DFT results

* CdCN2 (R-3m), +0.5% biaxial strain in the (0001) plane: PET-MAD-S 1.6 (machine-learned potential) mean atomic volume 13.3 Å³/atom [lab value: unstrained CdCN2 (R-3m): volume = 13.10 Å³/atom (diffraction)]
* Ti4InSiN2 (P-6m2): mBEEF enthalpy of formation -1.18 eV per atom
* Cd2Zn3Te5 (R3m): PET-OMAD-S (machine-learned potential) B_0 44 GPa
* Mg1 Pd1 Rh1 Y1 (No. 216): M06-SX calculated energy gap 0.00 eV
* Ga1 In2 P1 Sb2 (No. 115): r²SCAN density ρ 5.333 g cm⁻³, average nearest-neighbor distance 2.643 angstrom, lattice constant a 4.378 angstrom, lattice constant c 18.65 angstrom, mean bond length between the P site and its 4 nearest neighbours 2.606 angstrom
* rhombohedral boron nitride, -0.75% biaxial strain in the (0001) plane: GFN1-xTB (tight binding) E_strained − E_unstrained 3.582 meV atom⁻¹, average of the two in-plane principal stresses (tension taken as positive) -8.402 GPa
* Cs1 O2 Rb1 Zn1 (No. 107): LDA mean atomic volume 23.4 Å³/atom
* caesium hexafluorotitanate (Cs2TiF6) (No. 225): HSE06+BSE E_b^exc of the direct-exciton ground state 3.932 eV, optical gap (lowest bright exciton) 3.886 eV, spectral reflectance at 589 nm 4.662 %, n(589 nm) 1.551
* Ga1 Nb1 Pd6 (No. 123): MACE-MPA-0 (machine-learned potential) mean atomic volume 15.5 Å³/atom
* perovskite YRuO3: PBEsol+DMFT calculated energy gap 0.00 eV [lab value: band gap = 0.07 eV (temperature dependence of resistivity)]
* Ir3 La1 Pt2 (No. 191): PET-OMat-S (machine-learned potential) B_0 199 GPa
* Ta5Ru (C2/m): r²SCAN lowest optical-branch frequency at the BZ center (negative for an imaginary mode) 120.0 1/cm
* As2 B1 Ga1 (No. 156), +2.4% biaxial strain in the (0001) plane: GGA-PBEsol E_strained − E_unstrained 13.00 meV atom⁻¹, average of the two in-plane principal stresses (tension taken as positive) 4.611 GPa
* Ag3 Cu2 In1 (No. 187): GGA-PBEsol lowest optical-branch frequency at the BZ center (negative for an imaginary mode) 46.41 1/cm
* Al4 P3 Sb1 (No. 160): GGA-PBEsol density of states within about 0.2 eV of the Fermi energy 0.047 states/eV per atom
* Ga4 Sr3 (No. 71): PET-OMAD-S (machine-learned potential) mean atomic volume 27.9 Å³/atom
* monoclinic Nb6C5 (No. 12): PET-OMAD-S (machine-learned potential) mean atomic volume 12.0 Å³/atom [lab value: volume = 12.00 Å³/atom (diffraction)]
* Al3 Ba1 Mg1 (No. 119), +1% uniaxial strain along [100]: GGA-PBEsol lowest optical-branch frequency at the BZ center (negative for an imaginary mode) 106.1 1/cm
* Cd4 Hg1 S3 Te2 (No. 160): PBEsol+D3(BJ) mean atomic volume 27.9 Å³/atom
* LaAuInGe2 (I-4m2), on the lattice of LaAuAgGe2: r2SCAN-L density of states within about 0.2 eV of the Fermi energy 0.467 states/eV per atom
* WSe3 (Pm-3m): PET-OMAD-S (machine-learned potential) lowest optical-branch frequency at the BZ center (negative for an imaginary mode) -33.94 1/cm
* Rh9 Ta2 Ti1 (No. 164): r2SCAN+rVV10 mean atomic volume 14.1 Å³/atom
* Hf1 Mg1 Zn4 (No. 191): rev-vdW-DF2 (remark: doubtful: it includes the strain energy of another functional's geometry) enthalpy of formation -0.20 eV per atom
* BeHgZn2S4 (R3m), +0.75% uniaxial strain along [1-100]: r²SCAN E_strained − E_unstrained 0.269 meV atom⁻¹, uniaxial tensile stress (negative in compression) 0.583 GPa
* Ag1 In1 Y2 (No. 123): LDA mean atomic volume 23.3 Å³/atom
* Al1 Ni6 Zr1 (No. 123), +3% biaxial strain in the (110) plane, other dimensions held: HSE06 density of states within about 0.2 eV of the Fermi energy 0.522 states/eV per atom, E_strained − E_unstrained 26.98 meV atom⁻¹, average of the two in-plane principal stresses (tension taken as positive) 11.29 GPa
* Ag1 Ba2 Cu3 O4 (No. 12), +2% uniaxial strain along [010], other dimensions held: r2SCAN+rVV10 E_strained − E_unstrained 2.260 meV atom⁻¹, uniaxial tensile stress (negative in compression) 2.124 GPa
* LiAlO2 (I-42d): HISS calculated energy gap 8.16 eV
* Al1 Sc1 Zr1 (No. 129): r2SCAN+D3(BJ)-ATM density of states within about 0.2 eV of the Fermi energy 0.726 states/eV per atom
* Hf1 S1 Se5 Sn2 (No. 156): r²SCAN calculated E_g^dir 1.271 eV
* Ir1 Zr2 (No. 140), +1.5% shear strain between [100] and [001]: r2SCAN+SOC density of states within about 0.2 eV of the Fermi energy 1.017 states/eV per atom, E_strained − E_unstrained 0.610 meV atom⁻¹, shear stress τ 0.625 GPa
* In1 N4 Sc2 Y1 (No. 65): HSE06 calculated energy gap 1.83 eV